Computed values

When VCo2Pb (I4/mmm, no. 139) (on the lattice of VCo2Ge) is calculated with r²SCAN (remark: doubtful), the Hill-averaged shear modulus GH is 106.2 GPa, the Young's modulus (Voigt–Reuss–Hill average) is 291.2 GPa, the polycrystalline Poisson's ratio ν (Hill average) is 0.371, the polycrystalline longitudinal sound velocity is 6.242 km/s, the polycrystalline transverse sound velocity is 2.823 km/s and the θD from elastic constants is 417.3 K.
We ran BLYP on YbFe2Ge2 (I4/mmm, no. 139) (spins ferromagnetic) (remark: 4f moments left out) and found that its mean density of states in a window of roughly ±0.4 eV centred on EF is 0.853 states/eV per atom, its spin polarization P close to the Fermi level is -29.78 % and its maximum local spin moment is 1.748 μB.
We ran GGA-PBEsol on cubic perovskite lanthanum titanium trioxide and found that its a-axis length is 3.907 Å, its density ρ is 6.538 g cm⁻³ and its average distance from each atom to its closest neighbor is 2.115 Å. Experiment gives LaTiO3 (Pm-3m) a = 3.92 Å (diffraction).
We ran optPBE-vdW on MgZrPd2 (P63/mmc, no. 194) and found that its bulk elastic modulus is 118 GPa.
We ran HSE on Cs2ScBr5 (P4/mmm, no. 123) and found that its bulk elastic modulus is 9 GPa.
We ran GGA-PBEsol on PtCu3Al6 (P3m1) (-1.2% biaxial strain in the (0001) plane) and found that its mean density of states in a window of roughly ±0.2 eV centred on EF is 0.280 states/eV per atom, its E_strained − E_unstrained is 3.775 meV atom⁻¹ and its average in-plane stress (σxx + σyy)/2 (tensile > 0) is -3.330 GPa.
When Pt5GaAs (P4/mmm, no. 123) (+4.5% shear strain between [100] and [001]) is calculated with r2SCAN+rVV10, the computed energy gap is 0.00 eV.
When Ag2Mo2O7 (P-1) (+1% biaxial strain in the (100) plane) is calculated with HSE, the computed minimum direct band gap is 3.488 eV, the E_strained − E_unstrained is 0.428 meV atom⁻¹ and the average in-plane stress (σxx + σyy)/2 (tensile > 0) is 0.449 GPa. Experimentally, unstrained Ag2Mo2O7 (P-1) has a smallest direct gap of 2.71 eV (diffuse reflectance).
When a nanosheet of neptunium triiodide is calculated with PBEsol+U, the ionization energy is 5.90 eV.
When Y6C2N (C2/m, no. 12) is calculated with GGA-PBEsol, the E_form is -0.64 eV per atom.
We ran r²SCAN on Ti8MoWCo6 (I4/mmm, no. 139) (on the lattice of Ti8MoWRh6) and found that its average distance from each atom to its closest neighbor is 2.679 Å and its avg. NN distance at the Co site (14 neighbors) is 2.860 Å.
We ran GGA-PBEsol on Rh3Ni7 (C2/m, no. 12) (-1% biaxial strain in the (100) plane) and found that its a-axis length is 13.01 Å, its lattice constant b is 3.542 Å, its unit-cell edge length c is 5.009 Å, its density ρ is 10.56 g cm⁻³, its average distance from each atom to its closest neighbor is 2.489 Å and its minimum first-shell coordination distance d_min of Rh is 2.468 Å.